L10 FeNi, +0.75% uniaxial strain parallel to [110] by DFT (PBEsol) -> lattice parameter a 2.472 Å, unit-cell parameter c 3.528 Å, D_calc 8.821 g/cm³, mean nearest-neighbor separation 2.472 Å, minimum distance from Fe to its nearest neighbors 2.472 Å, d_max from Fe to its first coordination shell 2.491 Å; vs measured: unstrained FeNi (tetrataenite, P4/mmm): density 8.275 g/cm³ (calculated from cell); unstrained FeNi (tetrataenite, tetraauricupride type, P4/mmm): a = 2.533, c = 3.582 Å (primitive tetragonal cell, Z=1)
CoCu2O3 (space group #59) by r2SCAN meta-GGA -> lattice parameter a 3.904 Å, b lattice parameter 9.646 Å, unit-cell parameter c 3.242 Å, D_calc 6.367 g/cm³, mean nearest-neighbor separation 1.952 Å; vs measured: a = 3.98, b = 9.409, c = 3.198 Å (diffraction, on the paper's own axes)